Calculated properties

MACE-MPA-0+D3(BJ) (machine-learned potential) gives monoclinic GdGa2AlO6 [Cm] a lowest zone-centre optic mode frequency (negative when imaginary) of 88.12 cm⁻¹.
DFT (PBE) gives rhombohedral PdCo3Si8 [R-3m] (at 7.5 gigapascals) a lattice parameter a of 3.771 Å, a lattice parameter c of 38.09 Å, a D_calc of 5.392 g/cm^3, a mean distance to the closest neighbouring atom of 2.276 Å and a ⟨dNN⟩ (Pd site, 8-fold coordination) of 2.463 Å.
PW91 gives a 2D form of In2TeSe (remark: doubtful) a valence band maximum below the vacuum level of 5.50 eV.
DFT (LDA) gives hexagonal Ti2SiGe [P-6m2] ((0001) biaxial strain, ε = -2.4%) (remark: doubtful) an average DOS within approximately ±0.2 eV of the Fermi level of 0.696 states/eV per atom.
In experiments on unstrained BaSe (Fm-3m), the band gap is 3.7 eV. WC predicts that rock-salt BaSe [Fm-3m] (+1.5% biaxial strain in the (001) plane, other dimensions held) has a theoretical bandgap of 1.87 eV.
Experiment gives unstrained TaNi3 (Pmmn) a volume of 12.22 Å³/atom (diffraction). DFT (PBE) gives delta-TaNi3 (-1.2% [010] uniaxial strain) a volume per atom of 12.3 Å3/atom.
DFT (LDA) gives rhombohedral TaSiC2 [R3m] (remark: without LO-TO splitting) an ω_max(Γ) of 744 cm⁻¹.
DFT (PBEsol) predicts that orthorhombic TiW4 [Fmmm] ((001) biaxial strain, ε = +0.8%) has a longest center-to-vertex distance in the W coordination polyhedron of 2.758 Å and a strain along the (001) plane normal of -0.681 %.
LAK predicts that MgSnH3 [Cmcm] (at 8 GPa) has an average DOS within approximately ±0.2 eV of the Fermi level of 0.150 states/eV per atom.
Experimentally, CsF (Fm-3m) has a band gap of 10.0 eV. GW (G0W0@LDA) gives CsCl-type CsF [Pm-3m] a theoretical bandgap of 9.16 eV.
DFT (r2SCAN) gives trigonal Ga5AlN6 [P31m] a theoretical smallest direct gap of 2.908 eV.
Experiment gives BAs (F-43m) a smallest direct gap of 4.12 eV (zinc blende, 300 K, spectroscopic ellipsometry). DFT (PBE) gives cubic BAs [F-43m] a theoretical smallest direct gap of 3.265 eV.
DFT (PBE) predicts that cubic CdPt2 [Fd-3m] has a formation energy per atom of -0.17 eV per atom.
Experiment gives unstrained AlAs (F-43m) a band gap of 2.17 eV (300 K). PBEsol0 gives cubic AlAs ((001) biaxial strain, ε = +0.75%) a theoretical bandgap of 2.63 eV.
DFT (PBEsol) gives Al4TiC4 [P-3m1] (on the lattice of Al4ZrC4) an average DOS within approximately ±0.4 eV of the Fermi level of 0.149 states/eV per atom.
PET-MAD-S 1.6 (machine-learned potential) gives rhombohedral Zn6AlBi [R-3m] a volume per atom of 17.8 Å3/atom.